First-principles data

r2SCAN+rVV10 gives HfTe5 (Cmcm) a VRH shear modulus G of 12.11 GPa, an aggregate Young's modulus Y (VRH) of 31.28 GPa and a Poisson's ratio (Hill) of 0.292.
PBE gives rock-salt YSb (Fm-3m) a B_0 of 61 GPa. Experiment gives YSb (Fm-3m) a bulk modulus of 58 GPa (synchrotron powder X-ray diffraction under pressure).
PBE+U gives Sr3LaMn2O8 (Amm2) a heat of formation of -2.90 eV atom⁻¹.
SevenNet-l3i5 (machine-learned potential) gives Cu (Fm-3m) a VRH shear modulus G of 40.26 GPa, an aggregate Young's modulus Y (VRH) of 111.2 GPa, a Poisson's ratio (Hill) of 0.381, a longitudinal wave speed c_L in a polycrystal of 4.833 km s⁻¹, an aggregate shear-wave velocity V_S of 2.121 km s⁻¹ and an elastic Debye temperature θ_D of 313.2 K. Measurements on Cu (Fm-3m) find a shear modulus of 48.3 GPa (fcc), a Young's modulus of 124 GPa (wire), a Poisson's ratio of 0.326, a longitudinal speed of sound of 4.76 km/s (polycrystal, 295 K), a transverse speed of sound of 2.32 km/s (A1 (fcc)) and a Debye temperature of 315 K (3-layer polytype, calorimetric, Debye curve matched to heat capacity at half of 3R).
PET-OMat-S+D3(BJ) (machine-learned potential) gives Rb3HI2 (P4/mmm) a mean atomic volume of 47.0 A^3/atom.
PBE gives MoCr3O8 (Cmmm) (under 1.5 GPa pressure) an electronic density of states near the Fermi level (within about 0.4 eV) of 0.346 states/eV per atom, a spin polarization around the Fermi energy of 82.35 % and a largest atomic spin magnetic moment of 2.083 μB.
PBEsol gives In2Al4NSb5 (P3m1) (under 3 GPa pressure) an electronic density of states near the Fermi level (within about 0.4 eV) of 0.160 states/eV per atom.
PBE gives Cu4SbAs (P4mm) an electronic density of states near the Fermi level (within about 0.2 eV) of 0.316 states/eV per atom.